First-principles data

compound  symmetry  method  remark  result  measured
Zn₃P₂S₈  P4̄n2  revPBE+D3  -  volume per atom 20.2 Å³ per atom  volume = 21.31 Å³/atom (diffraction)
Ba2V4Te3O18  C2/c  r²SCAN+rVV10  -  cell parameter a 19.708 Å; lattice parameter b 5.555 Å; lattice parameter c 14.735 Å; unit cell parameter beta 98.94 °  -
olivine LMP  -  PBE+D3  D3 may have made this false  cell parameter a 10.393 Å; lattice parameter b 6.082 Å; lattice parameter c 4.726 Å  a = 10.419, b = 6.088, c = 4.73 Å (150 K, four-circle X-ray diffraction, on the paper's own axes)
neodymium tetraboride (NdB₄)  P4/mbm  AM05  -  cell parameter a 7.186 Å; lattice parameter c 4.083 Å  a = 7.219, c = 4.102 Å (tetragonal)
hexagonal tungsten carbide  -  optB88-vdW  -  speed of sound for longitudinal waves 6.98 km s⁻¹; S-wave velocity V_S 4.23 km s⁻¹; Debye characteristic temperature 632 K  longitudinal speed of sound = 7.04 km/s (ceramic, hot-pressed, 2.8 wt% W2C, about 1% porosity), transverse speed of sound = 4.3 km/s (ceramic, hot-pressed, 2.8 wt% W2C, about 1% porosity), Debye temperature = 453 K
ferric selenite (Fe₂(SeO₃)₃)  P6₃/m  RPBE  -  volume per atom 16.6 Å³ per atom  volume = 14.04 Å³/atom (293 K, diffraction)
calcium hexaboride (CaB₆)  Pm3̄m  vdW-DF-cx  -  cell parameter a 4.141 Å  a = 4.152 Å (CaB6 type, 300 K, X-ray diffraction)
Ir3Ge7-type molybdenum antimonide  -  r²SCAN  -  volume per atom 22.3 Å³ per atom  -
triclinic thallium antimony sulfide  -  HSE06  -  optical dielectric constant 7.43  electronic permittivity = 10.732 (300 K, refractive index dispersion)
alpha-bismuth(III) oxide  -  LAK  -  speed of sound for longitudinal waves 3.11 km s⁻¹; S-wave velocity V_S 1.78 km s⁻¹; Debye characteristic temperature 221 K  Debye temperature = 316 K (α)
pyrite-type ruthenium(IV) oxide  -  AM05  -  magnetic moment per atom 0.00 μ_B/atom  -
AgBiP₂Se₆  R3̄  optB88-vdW  -  cell parameter a 6.733 Å; lattice parameter c 39.911 Å  a = 6.652, c = 39.615 Å (single crystal, 298 K, single-crystal X-ray diffraction)
BaNd2CuO5  P4/mbm  PBE0  4f levels left out  computed E_gap 4.38 eV  -
TlCr5Se8  C2/m  revPBE+D3  D3 may have made this false; in its own antiferromagnetic order  magnetic moment per atom 0.00 μ_B/atom  -
BaHo₂ZnO₅  Pnma  PBE+D3  -  volume per atom 13.7 Å³ per atom  volume = 13.87 Å³/atom (diffraction)
half-Heusler ZrCoSb  -  r²SCAN0  -  computed direct band gap 3.41 eV  -